First-principles data

With PBE, we obtain for Ce3Pd3Bi4 (I-43d) a lattice constant a of 10.067 Å. In experiments on it, a = 10.058 Å (cubic Y3Sb4Au3 type, XRD).
With PBE+D3, we obtain for cubic IrSn₂ (Fm3̄m) a lattice constant a of 6.366 Å. When it is measured, a = 6.338 Å (fluorite type).
With RPBE, we obtain for orthorhombic CdCu₂S₄Si (Pmn2₁) a lattice constant a of 7.761 Å, a b of 6.595 Å and a lattice constant c of 6.360 Å. In experiments on CdCu2S4Si (Pmn21), a = 7.6, b = 6.48, c = 6.25 Å (diffraction, on the paper's own axes).
With LDA, we obtain for orthorhombic PrPt (Pnma) a lattice constant a of 7.275 Å, a b of 4.518 Å and a lattice constant c of 5.657 Å.
Calculations on CdIn2S4 (Fd-3m) with PBE+D3 yield a lattice constant a of 10.890 Å. In experiments on CdIn2S4 (Fd-3m), a = 10.82 Å.
With revPBE+D3, we obtain for calcite-type zinc(II) carbonate a lattice constant a of 4.710 Å and a lattice constant c of 15.072 Å. In experiments on it, a = 4.646, c = 15.002 Å (single crystal, single-crystal X-ray diffraction).
Calculations on Ba(IO3)2·H2O (C2/c) with MS2 yield a lattice constant a of 13.202 Å, a b of 8.079 Å, a lattice constant c of 9.053 Å and a ∠(a, c) of 131.66 degrees. As measured, it has b = 7.981 Å (single crystal, 295 K, single-crystal X-ray diffraction, on the paper's own axes).
With revPBE, we obtain for orthorhombic germanium(II) sulfide (Pnma) (remark: it relaxed far from the starting structure) a lattice constant a of 16.545 Å, a b of 3.613 Å and a lattice constant c of 4.850 Å. In experiments on GeS (Pnma), a = 10.494, b = 3.642, c = 4.305 Å (orthorhombic layered, single crystal, 300 K, single-crystal XRD, on the paper's own axes).
With MS2, we obtain for orthorhombic CaZrO3 (Pnma) a lattice constant a of 5.767 Å, a b of 8.009 Å and a lattice constant c of 5.577 Å. In the lab, it shows a = 4.02 Å (perovskite, pseudocubic cell, on the paper's own axes).
With optB86b-vdW, we obtain for orthorhombic platinum monosilicide (Pnma) a lattice constant a of 5.649 Å, a b of 3.619 Å and a lattice constant c of 5.961 Å. In experiments on it, a = 5.93 Å (oP8, on the paper's own axes).
With rev-vdW-DF2, we obtain for rhombohedral chromic fluoride (R3̄c) a lattice constant a of 4.933 Å and a lattice constant c of 13.311 Å. In experiments on it, a = 4.989, c = 13.219 Å (VF3 type).
With RPBE, we obtain for cubic nickelous oxide a lattice constant a of 4.241 Å. When it is measured, a = 4.18 Å.
Calculations on rhombohedral boron subphosphide (R3̄m) with vdW-DF-cx yield a lattice constant a of 5.994 Å and a lattice constant c of 11.838 Å. Measurements on it find a = 5.984, c = 11.85 Å (rhombohedral, hexagonal axes).
With r2SCAN, we obtain for orthorhombic dysprosium sesquisulfide (Pnma) a lattice constant a of 7.307 Å, a b of 3.875 Å and a lattice constant c of 15.170 Å. Experimentally, Dy2S3 (Pnma) has a = 10.624, b = 3.866, c = 10.444 Å (X-ray diffraction, on the paper's own axes).
With vdW-DF-cx, we obtain for trigonal rubidium iron molybdate (P3̄m1) a lattice constant a of 5.714 Å and a lattice constant c of 7.393 Å. Experiment gives it a = 5.69, c = 7.48 Å.
With BEEF-vdW, we obtain for V2AlC MAX phase (P63/mmc) a lattice constant a of 2.902 Å and a lattice constant c of 13.144 Å. As measured, it has a = 2.914, c = 13.19 Å (211 MAX phase).
With vdW-DF3-opt2, we obtain for TiNiSb (F-43m) a lattice constant a of 5.911 Å. Measurements on it find a = 5.872 Å (diffraction).
With vdW-DF3-opt2, we obtain for NaCl-type lanthanum monoselenide a lattice constant a of 6.061 Å. In the lab, LaSe (Fm-3m) shows a = 6.06 Å (rock-salt).
With vdW-DF-cx, we obtain for L10 iron platinum (P4/mmm) a lattice constant a of 2.723 Å and a lattice constant c of 3.634 Å. When FePt (P4/mmm) is measured, a = 2.724, c = 3.72 Å (X-ray diffraction).
With r2SCAN+rVV10, we obtain for CsCl-type AgLa a lattice constant a of 3.791 Å. Experimentally, AgLa (Pm-3m) has a = 3.814 Å (CsCl type, polycrystal, 298 K, X-ray diffraction).
Calculations on hexagonal yttrium disilicide with r2SCAN0 yield a lattice constant a of 4.022 Å and a lattice constant c of 4.016 Å. Experiment gives it a = 3.83, c = 4.14 Å (diffraction).
Calculations on pseudo-hollandite Cr₅Se₈Tl with revTPSS yield a lattice constant a of 18.551 Å, a b of 3.617 Å, a lattice constant c of 8.829 Å and a ∠(a, c) of 104.78 degrees. As measured, Cr5Se8Tl (C2/m) has a = 18.699, b = 3.594, c = 8.942 Å (diffraction, on the paper's own axes).
Calculations on MnB4 (P21/c) with rev-vdW-DF2 yield a lattice constant a of 5.430 Å, a b of 5.346 Å, a lattice constant c of 5.463 Å and a ∠(a, c) of 114.88 degrees. Experimentally, it has a = 5.476, b = 5.367, c = 5.502 Å (monoclinic, Peierls-distorted, single crystal, 300 K, P21/c setting, single-crystal X-ray diffraction, on the paper's own axes).
With r2SCAN+D4, we obtain for tetragonal dicobalt boride (I4/mcm) a lattice constant a of 4.907 Å and a lattice constant c of 4.246 Å. As measured, it has a = 5.016, c = 4.22 Å (CuAl2 type, X-ray powder diffraction).